Simulation summary

When Cs2PbZnBr6 in I4/m is calculated with DFT (PBE), the formation energy is -1.3 eV/atom.
When Mo in Im-3m is calculated with DFT-LDA (remark: doubtful), the density of states within about 0.2 eV of the Fermi level is 0.637 states/eV per atom.
When Ru3PtRh2 intermetallic in #156 is calculated with DFT-LDA, the density of states at the Fermi level is 1.158 states/eV per atom.
We ran PET-MAD-S 1.6+D3(BJ) (machine-learned potential) on rubidium palladium carbide (Rb2PdC2) in #164 (biaxial ε_∥ = +0.75%, (0001) plane) and found that its volume is 26 Å³/atom. In experiments on unstrained Rb2PdC2 (P-3m1), the volume is 26.30 Å³/atom (diffraction).